Calculated properties

Formula; Symmetry; Case; experimental value; Method; Volume [Å³/atom]
Se4Zr5; I4/m; -; -; r²SCAN; 22
C8H6F4; P-1; -; -; rVV10; 9
Mo4NiRu; P3m1; 10 GPa; -; GGA-PBEsol; 14
Cu2GeS4Sr; P3221; +1.5% uniaxial strain parallel to [11-20]; unstrained Cu2GeS4Sr (P32): volume 20.81 Å³/atom (diffraction); HSE; 21
Rb3KCa2Pb2; Pm; -; -; MS0; 53
Fe6O; P-31m; -; -; r2SCAN-L; 11
MoPtSi; Cmmm; -; -; GGA-PBEsol; 14
Pt2ScZn; Fm-3m; -; -; DFT-LDA; 15
C7H6N4Se; P-1; -; -; rVV10; 11
Ge2LaOs2; I4/mmm; -; -; GGA-PBEsol; 18
WY2; I4/mmm; -; -; TM; 26
MoS4Se4Sn3; P3m1; -; -; r2SCAN+rVV10; 24